Computed values

| compound | space group | theory | remark | result | expt. |
|---|---|---|---|---|---|
| Mg3RhCu2 | P-3m1 | PET-OMat-S (machine-learned potential) | - | formation energy from the elements -0.24 eV per atom | - |
| Lu2Si2O7 | Fd-3m | HLE17 | - | calculated band gap E_g 6.31 eV | Lu2Si2O7 (C2/m): optical gap 7.15 eV (10 K, exciton peak in synchrotron VUV luminescence excitation) |
| InGeSb | P213 | HISS | without LO-TO splitting | maximum zone-center phonon frequency (no LO-TO splitting) 192 cm^-1 | - |
| KHCl2 | R-3m | BEEF-vdW | - | elastic stiffness constant C11 13.10 GPa; elastic stiffness constant C12 8.88 GPa; elastic stiffness constant C13 11.31 GPa; elastic stiffness constant C33 27.38 GPa; elastic stiffness constant C44 -0.14 GPa | - |
| CaAgSb | P63mc | r²SCAN | - | calculated band gap E_g 0.39 eV | - |
| Cs2SN2 | R-3m | AM05 | without LO-TO splitting | maximum zone-center phonon frequency (no LO-TO splitting) 2086 cm^-1 | - |
| Fe3In | Pm-3m | GGA-PBEsol | - | magnetic moment per atom 1.75 Bohr magnetons per atom | - |
| ordered Hf0.25Zr0.5Ti0.25N | Pmm2 | rev-vdW-DF2 | - | density of electronic states g(E) within roughly 0.2 eV on either side of the Fermi level 0.370 states/eV per atom | - |